Simulation summary

Task: estimate the MACE-MPA-0 (machine-learned potential) result for SnIn3Au2Cu2 (space group Pmm2, No. 25).
Answer: volume 20.3 Å³ per atom

Task: estimate the rigid-ion Morse (force field) result for MgAl10O16 (space group R3m).
Answer: volume 9.0 Å³ per atom

Task: estimate the r²SCAN result for In5As4Sb (space group R-3m).
Answer: volume 24.0 Å³ per atom

Q: What does LDA give for Nb2Pb2BaO8 (space group R3m, No. 160)?
A: The volume is 15.9 Å³ per atom.

Q: What does GFN1-xTB (tight binding) give for fcc iridium (space group Fm-3m, No. 225)?
A: The volume is 15.3 Å³ per atom.
In the lab, Ir (Fm-3m) shows a volume of 14.15 Å³/atom (diffraction).

Q: What does rev-vdW-DF2 give for SnHf4S4Se6 (space group P3m1, No. 156)?
A: The volume is 24.0 Å³ per atom.

Task: estimate the r2SCAN+D3(BJ) result for Br (space group I4/mmm).
Answer: volume 28.6 Å³ per atom
Experimentally, Br (Cmce) has a volume of 33.99 Å³/atom (250 K, diffraction).

Task: estimate the GGA-PBEsol result for ordered PbGe0.25Si1.75 (space group P3m1, No. 156).
Answer: volume 25.5 Å³ per atom

Task: estimate the SevenNet-l3i5+D3(BJ) (machine-learned potential) result for CO2 (carbon dioxide) (space group P42/mnm, No. 136) (at 1 GPa).
Answer: volume 13.1 Å³ per atom
Experiment gives CO2 (Pa-3) at ambient pressure a volume of 14.82 Å³/atom (150 K, diffraction).

Task: estimate the rev-vdW-DF2 result for MoW3S7Te (space group P3m1, No. 156).
Answer: volume 18.8 Å³ per atom

Task: estimate the SevenNet-l3i5+D3(BJ) (machine-learned potential) result for SnHf2S4Se2 (space group P3m1, No. 156) (+1.5% biaxial strain in the (0001) plane).
Answer: volume 23.3 Å³ per atom

Q: What does GFN1-xTB (tight binding) give for Ge3Si2C (space group P3m1) (at 2 GPa)?
A: The volume is 19.3 Å³ per atom.

Task: estimate the GGA-PBEsol result for MgCo2BiO6 (space group R3) (at 4 GPa).
Answer: volume 9.8 Å³ per atom

Task: estimate the PET-OMat-S (machine-learned potential) result for PbV6Ta4Si (space group P-3m1, No. 164).
Answer: volume 15.7 Å³ per atom

Task: estimate the r²SCAN result for Ti2PtNiCu2Al2 (space group P-4m2).
Answer: volume 13.6 Å³ per atom

Q: What does GGA-PBEsol give for Cu2PtMn (space group P4/mmm, No. 123) (at 2.5 GPa)?
A: The volume is 12.7 Å³ per atom.

Task: estimate the r²SCAN result for CuCaOTe (space group P4/nmm, No. 129).
Answer: volume 23.0 Å³ per atom

Task: estimate the r2SCAN+D4 result for HgI (space group P63mc) (at 0.5 GPa).
Answer: volume 37.5 Å³ per atom
When HgI (I4/mmm) at ambient pressure is measured, the volume is 34.92 Å³/atom (150 K, diffraction).

Task: estimate the BEEF-vdW result for Au2CuGe4 (space group R-3m).
Answer: volume 20.0 Å³ per atom

Task: estimate the GGA-PBEsol result for Cr6Ti2C4AsP3 (space group Cm, No. 8).
Answer: volume 10.8 Å³ per atom

Q: What does r²SCAN give for CuAg7 (space group R-3m, No. 166) (-3% biaxial strain in the (0001) plane)?
A: The volume is 16.1 Å³ per atom.

Q: What does MACE-MPA-0+D3(BJ) (machine-learned potential) give for AlInO3 (space group R3c, No. 161)?
A: The volume is 10.3 Å³ per atom.

Q: What does GGA-PBEsol give for Pd2Yb (space group Fd-3m, No. 227)?
A: The volume is 17.6 Å³ per atom.

Task: estimate the r²SCAN result for Fe2Ni7 (space group P-62m).
Answer: volume 10.9 Å³ per atom